Calculated properties

Task: estimate the MACE-MPA-0 (machine-learned potential) result for Tl6TaNbS4Se4 (Cmm2) (remark: doubtful: it relaxed to a cell whose proportions differ from the given one's by over 8%).
Answer: volume 30.4 Å³ per atom

Q: What does PBE+D3(BJ) give for Si substituting for P in hexagonal Li3P (P63/mmc) (1 in 6) (remark: doubtful: it includes the strain energy of another functional's geometry)?
A: The substitution energy is 2.77 eV.

Task: estimate the PBEsol result for Bi4P4Te3S3 (P2/m).
Answer: density of states within about 0.4 eV of the Fermi level 0.401 states/eV per atom

Q: What does PBEsol give for a neutral Cu vacancy in CuRh2Se4 (I41/amd) (28-atom cell, from the pure elements)?
A: The formation energy is 0.74 eV.

Task: estimate the SevenNet-l3i5 (machine-learned potential) result for HfGe2SiO8 (P2/m).
Answer: volume 10.0 Å³ per atom

Task: estimate the PBE result for the (10-10) facet of YAl2N3 (P-3m1) (8.1 Å film).
Answer: mean distance to the nearest neighbour 1.942 Å, distance between the film's outermost nuclei 6.766 Å and shortest distance between two atoms 1.835 Å

Q: What does PBE+D3(BJ) give for a sheet of SnCuO2 (P4mm) (3 layers) (remark: doubtful)?
A: The density of states within about 0.2 eV of the Fermi level is 0.364 states/eV per atom.

Q: What does PBE give for the (100) surface of TaReSi4 (C2/m) (4.0 Å film)?
A: The calculated band gap is 0.00 eV.

Q: What does HSE06 give for a neutral Sb vacancy (site 1 of 6) in Sb6SeTe8 (P1) (30-atom cell) (remark: doubtful)?
A: The net spin moment of the cell is 0.007 μB and the largest spin moment on one atom is 0.003 μB.

Q: What does PBEsol give for a (111) film of nickel disilicide (NiSi2) (about 9 Å thick, with W for the outermost Si) (remark: doubtful)?
A: The work function is 4.27 eV.

Q: What does revPBE give for a neutral Mo vacancy in W2MoSi6 (C222) (36-atom cell, from the pure elements) (remark: doubtful: it includes the strain energy of another functional's geometry)?
A: The formation energy is 2.54 eV.

Task: estimate the LDA result for zinc rhodium oxide spinel.
Answer: volume 10.7 Å³ per atom
In the lab, ZnRh2O4 (Fd-3m) shows a volume of 11.12 Å³/atom (diffraction).

Task: estimate the PBE result for the (110) facet of Co2FeAl (P4/mmm) (6.1 Å film).
Answer: work function 4.77 eV

Task: estimate the WC result for the (001) facet of rock-salt zirconium monocarbide (14.0 Å film) (remark: doubtful: it includes the strain energy of another functional's geometry).
Answer: surface energy 1.83 J/m²
In the lab, ZrC (Fm-3m) shows a mean surface energy of 0.9 J/m².

Q: What does PBE give for Ge substituting for P (site 3 of 3) in In3Al4P3As4 (R3m) (1 in 12)?
A: The calculated gap between filled and empty levels is 0.000 eV.

Q: What does r2SCAN give for a neutral Zn vacancy (site 2 of 3) in Cd2Zn3S3Te2 (R3m) (30-atom cell, from the pure elements)?
A: The formation energy is 3.50 eV.

Q: What does PBEsol give for the (0001) facet of LaAu3 (P63/mmc) (7.1 Å film)?
A: The calculated band gap is 0.00 eV.

Task: estimate the PBE result for the (100) facet of PdSeS (Pca21) (5.7 Å film).
Answer: work function 4.85 eV

Task: estimate the PBEsol result for a Cu substitutional on Fe (next to 4 Co, 4 Fe and 4 Pt) in Fe5CoPt2Ni2 (Pmm2) (10% Cu) (remark: doubtful).
Answer: density of states within about 0.4 eV of the Fermi level 0.878 states/eV per atom, spin polarisation near the Fermi level -42.50 % and net spin moment of the cell 31.28 μB

Q: What does MACE-MPA-0 (machine-learned potential) give for HfZrTiGeO8 (P222)?
A: The highest zone-centre vibration of the computed cell is 728.6 cm⁻¹.

Task: estimate the SevenNet-0 (machine-learned potential) result for a neutral S-on-W antisite in a sheet of MoWS4 (36-atom cell, from the pure elements).
Answer: formation energy 4.51 eV

Q: What does LDA give for the (010) surface of ZrSn2 (Fddd) (12.1 Å film) (remark: doubtful: it includes the strain energy of another functional's geometry)?
A: The surface energy is 1.36 J/m².

Q: What does PBEsol give for the (100) facet of Pd2GeSi (Pmn21) (5.2 Å film)?
A: The mean distance to the nearest neighbour is 2.408 Å, the distance between the film's outermost nuclei is 3.397 Å and the shortest distance between two atoms is 2.369 Å.

Q: What does PBE give for AgSe (F-43m)?
A: The density of states within about 0.2 eV of the Fermi level is 0.943 states/eV per atom and the mean Fermi velocity is 4.781 10⁵ m/s.